Computed values

We ran r²SCAN on Hg2PdRb2Cl8 in C2/m, #12 and found that its volume is 28.4 Å³ per atom. Experimentally, it has a volume of 27.85 Å³/atom (diffraction).

When BaLiSeH in P4/nmm, #129 is calculated with MACE-MPA-0 (machine-learned potential), the volume is 23.8 Å³ per atom.

When Sn2Rh in Fm-3m, #225 is calculated with r²SCAN, the volume is 21.4 Å³ per atom. In the lab, Sn2Rh (I4/mcm) shows a volume of 19.25 Å³/atom (diffraction).

We ran HSE on Ca2AgSn in Fm-3m and found that its volume is 27.0 Å³ per atom.

When SnLa3O in Pm-3m, #221 is calculated with r²SCAN, the volume is 25.9 Å³ per atom.

When CGe12Si3 in P3m1, #156 is calculated with r²SCAN, the volume is 20.9 Å³ per atom.

We ran SCAN+rVV10 on MgAg2SiS4 in I-42m (at 1 GPa) and found that its volume is 20.9 Å³ per atom.

We ran GGA-PBEsol on Ta2ZrC2 in Immm, #71 and found that its volume is 13.7 Å³ per atom.

We ran PET-OMAD-S (machine-learned potential) on lanthanum arsenate in I4_1/amd, #141 and found that its volume is 15.4 Å³ per atom.

We ran rVV10 on Ga2Br4ICl in Cm, #8 and found that its volume is 29.0 Å³ per atom.

We ran rVV10 on Ga4TeS3H4 in P1 and found that its volume is 20.5 Å³ per atom.

When AuPdZr2 in P4/mmm, #123 is calculated with PET-MAD-S 1.6 (machine-learned potential), the volume is 19.1 Å³ per atom.

We ran PET-MAD-S 1.6 (machine-learned potential) on Mg2SrAs2 in P-3m1, #164 and found that its volume is 25.1 Å³ per atom.

When isoferroplatinum (Pt3Fe) (+3% uniaxial strain along [110]) is calculated with HSE (remark: not the ground state), the volume is 14.9 Å³ per atom. As measured, unstrained Pt3Fe (Pm-3m) has a volume of 14.42 Å³/atom (diffraction).

We ran r²SCAN on LiAgPb2Br6 in R3 and found that its volume is 31.0 Å³ per atom.

When IrLiTl2Cl6 in I4/m, #87 is calculated with PET-MAD-S 1.6 (machine-learned potential), the volume is 23.9 Å³ per atom.

When La2TaNb3Ru4 in C222 is calculated with HSEsol+SOC, the volume is 20.2 Å³ per atom.

When InPdZr in P6_3/mmc, #194 is calculated with r2SCAN+SOC, the volume is 19.0 Å³ per atom.

When Ga5FeHf in P4/mmm, #123 (-3.6% uniaxial strain along [100]) is calculated with MS-B86bl, the volume is 15.5 Å³ per atom.

We ran MACE-MPA-0 (machine-learned potential) on AgV in Pmma, #51 and found that its volume is 15.9 Å³ per atom.

We ran LDA on orthorhombic platinum monogermanide and found that its volume is 15.8 Å³ per atom. When it is measured, the volume is 16.14 Å³/atom (diffraction).

We ran r²SCAN on AlCoGe in P4/nmm, #129 (+2% biaxial strain in the (110) plane) and found that its volume is 14.4 Å³ per atom.

When Nd2AuZnSi2 in P-6m2 (at 2 GPa) is calculated with GGA-PBEsol, the volume is 20.6 Å³ per atom.

When TiAl4GeO10 in Amm2, #38 is calculated with BEEF-vdW, the volume is 10.4 Å³ per atom.

We ran SevenNet-l3i5+D3(BJ) (machine-learned potential) on Mg2CdHgTe4 in P3m1 (-2% biaxial strain in the (0001) plane) and found that its volume is 33.3 Å³ per atom.

We ran HSE on AgAuY2 in Fm-3m, #225 and found that its volume is 23.6 Å³ per atom.

We ran SevenNet-l3i5 (machine-learned potential) on B2 RhMn (remark: not the ground state) and found that its volume is 14.1 Å³ per atom. Experiment gives it a volume of 14.20 Å³/atom (diffraction).

When Mg2RuIn3 in R-3m is calculated with HISS, the volume is 20.7 Å³ per atom.

When RhLa2Te in R-3m, #166 is calculated with HSE, the volume is 30.1 Å³ per atom.

We ran LDA on CdCu2GeS3Se in Cm, #8 and found that its volume is 19.7 Å³ per atom.

We ran SG4 on Sn3Si5GeC3 in Cm, #8 and found that its volume is 18.0 Å³ per atom.

When ditungsten nitride in P6_3/mmc, #194 (+1.6% biaxial strain in the (0001) plane) is calculated with OFR2, the volume is 12.3 Å³ per atom.